- Y₃Te₂S₂ (#12): DFT-r2SCAN average volume per atom 28.0 Å^3/atom
- Ca₂PdAgP₂ (#38): DFT-PBEsol average volume per atom 19.9 Å^3/atom
- Ba₂InSe₄ (#11): DFT-r2SCAN average volume per atom 31.9 Å^3/atom
- La₂Ir₂Au (#10): DFT-HSE06 average volume per atom 23.6 Å^3/atom
- ordered CdSiP₁.₅As₀.₅ (#5): DFT-r2SCAN average volume per atom 21.9 Å^3/atom
- MnCo (#221): PET-OMat-S (machine-learned potential) average volume per atom 11.6 Å^3/atom
- VRu₈ (#139): DFT-r2SCAN average volume per atom 13.5 Å^3/atom
- Ru₂PtNiSi₄ (#38): DFT-PBEsol average volume per atom 12.9 Å^3/atom
- Ir2O2F3 (C2/c): SevenNet-0 (machine-learned potential) average volume per atom 12.2 Å^3/atom
- Ca₄PbTe₅ (#139): DFT-HSE06 average volume per atom 33.0 Å^3/atom
- La₅InSc₂O₁₂ (#1): DFT-HSE06 average volume per atom 15.8 Å^3/atom
- Ta₂NbC₃ (#164): DFT-PBEsol average volume per atom 11.0 Å^3/atom
- PbSnSSe (Pm): r2SCAN+rVV10 average volume per atom 26.6 Å^3/atom
- γ-Si3N4 (Fd-3m): SOGGA average volume per atom 8.3 Å^3/atom; vs experimental value: Si3N4 (P63/m): volume 10.40 Å³/atom (295 K, diffraction)
- wolframite-type GaTaO₄ (#13): r2SCAN+rVV10 average volume per atom 10.5 Å^3/atom
- CeNi₂Si₂ (#139): PET-OMat-S (machine-learned potential) average volume per atom 15.5 Å^3/atom; vs experimental value: volume 15.49 Å³/atom (diffraction)
- Ta₂Te₂Se (#12): rVV10 average volume per atom 25.6 Å^3/atom
- Sn₃PtS₈ (#164): r2SCAN+D3(BJ) average volume per atom 21.8 Å^3/atom
- AlGa4N3As2 (P1): DFT-r2SCAN average volume per atom 14.9 Å^3/atom
- Ba₂Al₂P₂N (#139): r2SCAN-L average volume per atom 24.5 Å^3/atom
- VSnPtSe₆ (#8): rVV10 average volume per atom 23.4 Å^3/atom
- Ti₂Rh₃Cu (#164): DFT-PBEsol average volume per atom 13.7 Å^3/atom
- LuScO3 (Pnma): SevenNet-0 (machine-learned potential) average volume per atom 12.1 Å^3/atom
- Sr4AuGa (P4/mmm): PET-OMat-S (machine-learned potential) average volume per atom 37.3 Å^3/atom